CeHg2 (P6/mmm)
functional: GGA-PBE
cell volume per atom: 25 Å3/atom
experiment: volume = 24.96 Å³/atom (diffraction)